A sheet of alpha-SnO (P4/nmm) (2 layers) was studied in rev-vdW-DF2, where its calculated bandgap equals 1.22 eV. When SnO (P4/nmm) is measured, the optical gap is 4.2 eV (nanostructure, 1 layer, electron energy-loss onset).

Within r²SCAN, NaCrSe2 (R-3m) is found to have an atomic volume of 20.6 Å³/atom. Experiment gives it a volume of 20.50 Å³/atom (300 K, diffraction).

Within PBEsol, an oxygen substitutional on nitrogen (site 4 of 4) in Mg2GeSiN4 (Pc) (substituted fraction x = 1/16) is found to have a total spin moment per cell of 0.926 μ_B and a largest local magnetic moment (spin contribution) of 0.257 μ_B.

Within PBEsol, the (11-20) facet of Co3Ge2 (P-6m2) (3.9 Å thick film) is found to have a magnetization M of 0.51 μB/atom.

The (10-10) facet of wurtzite CdTe (3.9 Å thick film) was studied in HSE06@PBE, where its calculated direct gap Eg,dir equals 2.544 eV. Experiment gives CdTe (P63mc) a band gap of 1.47 eV (film, UV-Vis absorption).

An iron substitutional on zinc (site 3 of 3) in ordered Mg0.5Zn0.5O (P3m1) (substituted fraction x = 1/9) was studied in PBEsol (remark: doubtful: the moment doesn't fit the electron count, so bands are partly filled on this k-mesh), where its total spin moment per cell equals 4.125 μ_B and its largest local magnetic moment (spin contribution) equals 3.566 μ_B.

Within r²SCAN, In3Ga3As5P (Cm) (remark: doubtful: the gap is so narrow that the bands may be inverted) is found to have a hole effective mass (harmonic mean over directions) of 0.066 mₑ.

Within PBEsol, a neutral Br-on-I antisite in a sheet of Y2C2IBr (24-atom cell, from the pure elements) (remark: doubtful: it includes the strain energy of another functional's geometry) is found to have an energy of formation of -0.57 eV.

Cr3S4 (C2/m) was studied in PBE (remark: not the ground state; doubtful: it includes the strain energy of another functional's geometry), where its E_form equals -0.73 eV/atom. Experiment gives it a formation enthalpy of -599.2 kJ/mol (brezinaite, 298.15 K).

Within PBEsol, the (11-20) facet of HfZr2NbN4 (P-6m2) (6.2 Å thick film) is found to have a surface energy σ of 2.66 J/m2.

A free-standing 2D crystal of AlSb (R-3m) (2L) was studied in PBE+D3(BJ), where its cleavage energy Ecl equals 0.71 J/m2.

I substituting for Se in a sheet of HfSe2 (under -0.8% of biaxial strain in its plane, 1 in 24) was studied in PBEsol, where its a-axis lattice constant equals 3.678 Å, its thickness between the outermost atoms equals 3.522 Å, its average distance from the dopant site to its 3 nearest neighbors equals 2.980 Å and its change in the in-plane area per atom equals 0.000 %.